Computed values

1. Ag3 Au1 Se2 in R32, rhombohedral: PET-OMat-S (machine-learned potential) elastic modulus C44 1.30 GPa, Voigt-Reuss-Hill Poisson ratio ν_VRH 0.434
2. Sc1 Ti1 W1 in Imma, orthorhombic: PET-OMat-S (machine-learned potential) bulk modulus 105 GPa
3. Cd1 Se3 Zn2 in Imm2, orthorhombic, P = 1 GPa: PET-OMAD-S (machine-learned potential) volume per atom 23.7 Å³/atom
4. Mg1 O6 Sr5 in C2/m, monoclinic, biaxially strained by +2% in the (100) plane: r²SCAN a 6.102 Å, cell length b 10.91 Å, c-axis lattice parameter 6.261 Å, density ρ 4.734 g/cc, average nearest-neighbour interatomic distance 2.442 Å, shortest Sr nearest-neighbour distance 2.514 Å
5. Ag5 Pd1 in Cmmm, orthorhombic, biaxially strained by +2.4% in the (100) plane: PET-MAD-S 1.6 (machine-learned potential) (remark: without LO-TO splitting) maximum zone-center phonon frequency (no LO-TO splitting) 161 cm-1
6. Ni1 P1 Zn1 in P4/nmm, tetragonal: HSE elastic modulus C33 282.1 GPa, elastic modulus C44 65.58 GPa, Voigt-Reuss-Hill Poisson ratio ν_VRH 0.306, longitudinal wave velocity of the polycrystalline aggregate 5.793 km s⁻¹, transverse acoustic velocity vT in polycrystalline form 3.064 km s⁻¹, Debye temperature derived from elastic moduli 432.9 K
7. Al6 Nb1 Rh4 Ta1 in I4/mmm, tetragonal: GGA-PBEsol volume per atom 14.2 Å³/atom
8. Fe2 Hf1 Mn2 Si4 Zr1 in C222, orthorhombic, +3.6% [010]/[001] shear strain: r²SCAN average nearest-neighbour interatomic distance 2.419 Å, shortest Si nearest-neighbour distance 2.300 Å, d_max from Si to its first coordination shell 2.382 Å
9. Pb5 Se3 Te2 in Immm, orthorhombic: GGA-PBEsol ΔEf -0.45 eV per atom
10. Lu1 Nb2 O8 Y1 in C2, monoclinic: MACE-MPA-0 (machine-learned potential) bulk modulus 143 GPa
11. Re1 Ti2 V9 in Cmmm, orthorhombic, biaxially strained by +3% in the (010) plane: rMS-RPBEl electronic DOS in a window of about ±0.4 eV centered on the Fermi energy 1.516 states/eV per atom
12. Ni3 Rh1 in Pm-3m, cubic: GGA-PBEsol bulk modulus 234 GPa
13. Ag1 Cd4 La1 Mg1 in P4/mmm, tetragonal: SOGGA ΔEf -0.12 eV per atom
14. beryllia in F-43m, cubic, P = 4 GPa: B3PW91 calculated electronic band gap 9.04 eV [lab value: BeO (P63mc) at ambient pressure: band gap = 10.4 eV]
15. Ir1 Si1 Y2 in Amm2, orthorhombic: PET-OMat-S (machine-learned potential) ΔEf -0.88 eV per atom
16. elemental rubidium in I4/mmm, tetragonal: GGA-PBEsol bulk modulus 3 GPa [lab value: Rb (Im-3m): bulk modulus = 2.61 GPa (isothermal, diamond anvil cell XRD)]
17. Ti2TaAl3 in Cmmm: r²SCAN λep 0.447, average distance an electron travels between collisions at 300 K 7.025 nm
18. Ge3 O8 Si1 in P1, triclinic: LDA (remark: doubtful: it includes the strain energy of another functional's geometry) ΔE_mix vs. C2 GeO2 and C2 SiO2 8.715 meV per atom
19. Ga3 In1 P2 Sb2 in Pm, monoclinic, -1.5% [100] uniaxial strain: HSE softest optical mode frequency at q = 0 (negative if unstable) 22.75 cm-1
20. TiCu4Al in F-43m: PET-MAD-S 1.6 (machine-learned potential) bulk modulus 146 GPa
21. Zr2MoRh in P4/mmm: HSE (remark: doubtful: it includes the strain energy of another functional's geometry) ΔEf -0.52 eV per atom
22. Ba1 Br3 Cs1 in I4/mcm, tetragonal: optB88-vdW volume per atom 45.2 Å³/atom
23. nickel monoaluminide in C2/m, monoclinic: GGA-PBEsol (remark: without LO-TO splitting) maximum zone-center phonon frequency (no LO-TO splitting) 391 cm-1
24. Ta2MoSe4Te2 in P3m1: HISS calculated electronic band gap 0.00 eV
25. C4O6 in P21/c, at 2 GPa: HSE06+D3(BJ) (remark: without LO-TO splitting) maximum zone-center phonon frequency (no LO-TO splitting) 1961 cm-1
26. Na3 S3 Se1 V1 in R3m, rhombohedral: GGA-PBEsol ΔEf -0.95 eV per atom
27. hcp cobalt metal: EAM (force field) volume per atom 11.1 Å³/atom [lab value: volume = 11.07 Å³/atom (diffraction)]
28. F6 Fr2 Na1 Tl1 in Fm-3m, cubic: HSE ΔEf -2.49 eV per atom
29. AlB2-type yttrium diboride in P6/mmm, hexagonal: MS2 (remark: doubtful: it includes the strain energy of another functional's geometry) ΔEf -0.60 eV per atom
30. Au2 Nb3 in I4/mmm, tetragonal, biaxially strained by -2.4% in the (001) plane: GGA-PBEsol (remark: without LO-TO splitting) maximum zone-center phonon frequency (no LO-TO splitting) 252 cm-1
31. Sc3Pb in Pm-3m: LDA electronic DOS in a window of about ±0.2 eV centered on the Fermi energy 2.053 states/eV per atom, average Fermi velocity 1.743 10⁵ m/s
32. Ni1 Pt1 W1 in I4mm, tetragonal: r²SCAN resistivity–mean free path product in the basal plane 6.468 10⁻¹⁶ Ω m², ρλ product along [001] 9.753 10⁻¹⁶ Ω m²